DFT results

GaInY2O6 (space group P-6m2), +1% (10-10) biaxial strain by SevenNet-0 (machine-learned potential) → V/N 14 Å³ per atom
Ga2InSb3 (space group P3m1) by PET-OMat-S (machine-learned potential) → V/N 32 Å³ per atom
TiGeO4 (space group Cmmm), -0.8% biaxial strain in the (001) plane by DFT (PBE) → V/N 10 Å³ per atom
β-CsCl by PET-OMAD-S (machine-learned potential) → V/N 41 Å³ per atom; vs measured: volume 43.24 Å³/atom (diffraction)